Simulation summary

With r²SCAN, we obtain for BeGeN2 (space group P-4m2) a calculated energy gap of 3.71 eV. Measurements on BeGeN2 (Pmc21) find a band gap of 4.9 eV (powder, diffuse reflectance).
With HSE, we obtain for CaMg2AsP (space group Pnma, no. 62) a calculated energy gap of 2.02 eV.
With HSE, we obtain for Bi3SbTe6 (space group R-3m, no. 166) a calculated energy gap of 0.71 eV.
With r²SCAN, we obtain for CaNbGa4S (space group P4/nmm) a calculated energy gap of 0.00 eV.
Calculations on Mg27Cd8SiTe36 (space group P-4m2, no. 115) with HSEsol yield a calculated energy gap of 1.40 eV.
With HSE, we obtain for MgBeTe2 (space group I-42d) a calculated energy gap of 2.87 eV.
Calculations on Ge7PoO16 (space group P2, no. 3) with HSE yield a calculated energy gap of 4.36 eV.
Calculations on Ca3GeO5 (space group P4/ncc) with DD-RSH-CAM with spin-orbit coupling yield a calculated energy gap of 6.67 eV.
With DD-r2SCANH with spin-orbit coupling, we obtain for RbScO2 (space group P63/mmc) a calculated energy gap of 6.32 eV.
Calculations on Bi24Cu7FeO48 (space group C2, no. 5) with r2SCAN+U yield a calculated energy gap of 0.71 eV.
With HSE, we obtain for Na3Ge3TaSi2O14 (space group P1, no. 1) a calculated energy gap of 5.63 eV.
Calculations on ZrBi2 (space group Pnma, no. 62) with r2SCAN+rVV10 yield a calculated energy gap of 0.00 eV.
Calculations on KAg2SbS4 (space group I-42m) with DD-RSH-CAM with spin-orbit coupling yield a calculated energy gap of 2.04 eV.
Calculations on Ba6SrCuSn8O24 (space group Pmm2, no. 25) with r2SCANh yield a calculated energy gap of 2.46 eV.
Calculations on ScAlW3O12 (space group P213, no. 198) with HSE yield a calculated energy gap of 5.94 eV.
With r²SCAN, we obtain for Ba2Zr2Al7 (space group P-3m1, no. 164) a calculated energy gap of 0.00 eV.
Calculations on Th3CO4 (space group R-3m, no. 166) with DD-RSH-CAM with spin-orbit coupling yield a calculated energy gap of 2.43 eV.
Calculations on ThI2Br2 (space group C2/m, no. 12) with HSE yield a calculated energy gap of 3.72 eV.
Calculations on Sr2Cu3TaO6 (space group P63/mcm, no. 193) with HSE yield a calculated energy gap of 3.19 eV.
With HSE, we obtain for Ba2ZnS3 (space group Pnma, no. 62) a calculated energy gap of 2.95 eV. As measured, it has a band gap of 3.18 eV (powder, optical absorption spectrum).
Calculations on Cs8Zn11GeS16 (space group P1) with HSE yield a calculated energy gap of 2.85 eV.
Calculations on Au2Nb4N3 (space group R-3m, no. 166) with r²SCAN yield a calculated energy gap of 0.00 eV.
Calculations on K5SbH3I (space group Pmc21, no. 26) with HSE yield a calculated energy gap of 2.77 eV.
Calculations on BaLa2Co2ThO8 (space group P4/mmm, no. 123) with HSE yield a calculated energy gap of 2.48 eV.
With HSE, we obtain for Ni7PdGa16S32 (space group C2/m, no. 12) a calculated energy gap of 1.69 eV.
Calculations on Ca2Co3O8 (space group R-3m) with r2SCAN+U yield a calculated energy gap of 1.54 eV.
Calculations on TlBaBiTeO6 (space group P4/nmm, no. 129) with r2SCAN+rVV10 yield a calculated energy gap of 2.14 eV.
With r²SCAN, we obtain for ZrNb3N4 (space group Pm-3m, no. 221) a calculated energy gap of 0.00 eV.
With r2SCAN0, we obtain for Ba35BeO36 (space group P3m1, no. 156) a calculated energy gap of 4.93 eV.
Calculations on Li2CaBeAl2N4 (space group Pc, no. 7) with HSEsol yield a calculated energy gap of 4.12 eV.
With HSE, we obtain for Cs2ZnGeSe4 (space group C2, no. 5) a calculated energy gap of 3.10 eV.
Calculations on Gd2V2O2Se3 (space group P63/mmc, no. 194) with HSE yield a calculated energy gap of 2.61 eV.